DFT results

[r2SCAN+U] trigonal FeGa(AsO₄)₂ [No. 154]: density = 3.93 g/cm³, energy above competing phases = 15 meV/atom
[r2SCAN meta-GGA] Pd3Cu21Ag2Au10 [C2/m]: bulk modulus = 155 GPa
[r2SCAN+rVV10] Tl2S [P63/mmc]: volume = 30 Å³/atom; vs observed: Tl2S (R3): volume 28.91 Å³/atom (diffraction)
[r2SCAN meta-GGA] orthorhombic TiVGaGeC [No. 62]: formation energy = -0.6 eV/atom
[r2SCAN meta-GGA] rhombohedral silicon hexaboride [No. 166]: elongation of the equilibrium shape = 1, flatness of the equilibrium shape = 1.16, share of the equilibrium shape on its main form of face = 41 %, mean surface energy of the equilibrium shape = 1.68 J/m², formation energy of a 5 nm particle = 0.172 eV per atom, sphericity of the equilibrium shape = 0.93
[r2SCAN+rVV10] CeTh3C4 [P4/mmm]: density = 9.83 g/cm³, energy above competing phases = 40 meV/atom, cohesive energy = 7.15 eV/atom, states at Fermi level = 0.50 per eV per atom
[the study of a defect (r2SCAN, against HSE06's band edges, with one trapped carrier's self-interaction removed)] cubic Ba₂GaNbO₆ [No. 225], substitutional K on the Ba site: defect's formation energy in mid-gap, under the growth that favours it = 0.01 eV
[r2SCAN meta-GGA] tetragonal CaPbW₂O₈ [No. 82]: net magnetic moment = 0.0 μB/atom